Calculations on an atomically thin sheet of monoclinic HfZrS<sub>4</sub> (C2/m) (number of layers: 1) with HSE06@PBE yield a calculated E<sub>g</sub>^dir of 2.096 eV. Calculations on a sheet of ZrSSe (C2/m) (2 layers) with r²SCAN+D3(BJ) yield a calculated E<sub>g</sub>^dir of 0.917 eV. Calculations on a (11-20)-oriented rhombohedral CsCd<sub>4</sub>P<sub>3</sub> surface (R-3m) (t<sub>film</sub> = 10.9 Å) with HSE06 yield a calculated E<sub>g</sub>^dir of 0.799 eV. Calculations on the (11-20) surface of MgZnO2 (P3m1) (6.6 Å film) with revPBE yield a calculated E<sub>g</sub>^dir of 2.289 eV. Experiment gives MgZnO2 (alloy, P63mc) a band gap of 4.5 eV (film). Calculations on the (010) surface of Al2B3P5 (Cm) (6.8 Å film) with PBEsol yield a calculated E<sub>g</sub>^dir of 0.780 eV. With HSE06@PBE, we obtain for a (100)-oriented monoclinic YTaO<sub>4</sub> surface (P2<sub>1</sub>) (t<sub>film</sub> = 5.1 Å) a calculated E<sub>g</sub>^dir of 4.838 eV. As measured, bulk YTaO4 (C2/c) has a band gap of 5.0 eV (transmittance). Calculations on a (010)-oriented monoclinic Ga<sub>4</sub>AlPAs<sub>4</sub> surface (Cm) (t<sub>film</sub> = 4.0 Å) with PBEsol yield a calculated E<sub>g</sub>^dir of 1.782 eV. Calculations on the (010) surface of Sr2HfO4 (Pbam) (5.2 Å film) with PBE0@PBE yield a calculated E<sub>g</sub>^dir of 4.952 eV. Calculations on a (010)-oriented monoclinic ScCu<sub>3</sub>In<sub>2</sub>O<sub>6</sub> surface (C2/m) (t<sub>film</sub> = 9.8 Å) with PBEsol yield a calculated E<sub>g</sub>^dir of 0.694 eV. With vdW-DF-cx, we obtain for rhombohedral ScAlN<sub>2</sub> (R3m) a calculated E<sub>g</sub>^dir of 3.152 eV. Calculations on a (100)-oriented tetragonal Ga<sub>2</sub>AlP<sub>2</sub>Sb surface (I-4m2) (t<sub>film</sub> = 8.1 Å) with HSE06@PBE yield a calculated E<sub>g</sub>^dir of 1.461 eV. With revPBE, we obtain for trigonal GaAl<sub>2</sub>P<sub>3</sub> (P3m1) a calculated E<sub>g</sub>^dir of 2.239 eV. Calculations on a (001)-oriented tetragonal SnF<sub>2</sub> surface (t<sub>film</sub> = 12.4 Å) with PBEsol yield a calculated E<sub>g</sub>^dir of 3.977 eV. Calculations on the (11-20) surface of In2AsP (P3m1) (8.4 Å film) with LDA yield a calculated E<sub>g</sub>^dir of 1.277 eV. Calculations on a sheet of Sn2SSe3 (Pm) (2 layers) with HSE06@PBE yield a calculated E<sub>g</sub>^dir of 1.462 eV. With HSE03, we obtain for an atomically thin sheet of monoclinic ZrSnS<sub>4</sub> (P2/m) (4 layers thick) a calculated E<sub>g</sub>^dir of 1.476 eV. Calculations on the (110) surface of AgInTe2 (I-42d) (7.0 Å film) with HSE06@PBE yield a calculated E<sub>g</sub>^dir of 1.949 eV. Experimentally, bulk AgInTe2 (I-42d) has a smallest direct gap of 1.12 eV (300 K, absorption). Calculations on MgO (Fm-3m) with HSE06@PBE yield a calculated E<sub>g</sub>^dir of 6.630 eV. When MgO (Fm-3m) is measured, the band gap is 7.7 eV (rock salt). With HSE06@PBE, we obtain for the (010) surface of GeSi2 (Imma) (5.8 Å film, hydrogen-capped) a calculated E<sub>g</sub>^dir of 2.012 eV. With HSE06@PBE, we obtain for a (001)-oriented Ruddlesden-Popper Ba<sub>2</sub>PbO<sub>4</sub> surface (t<sub>film</sub> = 19.9 Å) a calculated E<sub>g</sub>^dir of 2.877 eV. Calculations on a (11-20)-oriented trigonal GaAlAsSb surface (P3m1) (t<sub>film</sub> = 4.2 Å) with HSEsol yield a calculated E<sub>g</sub>^dir of 2.290 eV. With optB88-vdW, we obtain for a (010)-oriented orthorhombic MgSiN<sub>2</sub> surface (t<sub>film</sub> = 16.2 Å) a calculated E<sub>g</sub>^dir of 3.317 eV. Measurements on MgSiN2 (Pna21) find a smallest direct gap of 6.35 eV (film, optical transmittance). With HSE06@PBE, we obtain for trigonal Ga<sub>2</sub>AlP<sub>2</sub>As (P3m1) a calculated E<sub>g</sub>^dir of 2.340 eV. Calculations on a (11-20)-oriented trigonal Al<sub>2</sub>GaP<sub>2</sub>As surface (P3m1) (t<sub>film</sub> = 7.8 Å) with r2SCAN yield a calculated E<sub>g</sub>^dir of 1.790 eV. With PBE, we obtain for baddeleyite-type NbNO (P2<sub>1</sub>/c) a calculated E<sub>g</sub>^dir of 1.755 eV. As measured, NbNO (P21/c) has an optical gap of 2.1 eV (at an unstated temperature, on a film). Calculations on the (001) surface of Sc3Ga2N5 (C2/m) (19.7 Å film) with PBEsol yield a calculated E<sub>g</sub>^dir of 1.127 eV. Calculations on an atomically thin sheet of rhombohedral BiAsSeTe<sub>2</sub> (R3m) (3 layers thick) with PBE+D3(BJ) yield a calculated E<sub>g</sub>^dir of 0.400 eV. Calculations on ScSnSbTe4 (R3m) with HSEsol yield a calculated E<sub>g</sub>^dir of 0.678 eV. Calculations on a (110)-oriented tetragonal LiCuH<sub>2</sub> surface (I-42d) (t<sub>film</sub> = 9.0 Å) with HSE06 yield a calculated E<sub>g</sub>^dir of 3.185 eV. With HSE06, we obtain for a (110)-oriented chalcopyrite ZnSnAs<sub>2</sub> surface (I-42d) (t<sub>film</sub> = 6.2 Å) a calculated E<sub>g</sub>^dir of 0.954 eV. Measurements on bulk ZnSnAs2 (I-42d) find a band gap of 0.7 eV. Calculations on tetragonal BaWO<sub>4</sub> with HSE06@PBE yield a calculated E<sub>g</sub>^dir of 6.468 eV. Calculations on a (11-20)-oriented film of InGaNAs (thickness: approx. 8 Å, indexing: ordered cell) with PBE+D3(BJ) yield a calculated E<sub>g</sub>^dir of 0.541 eV.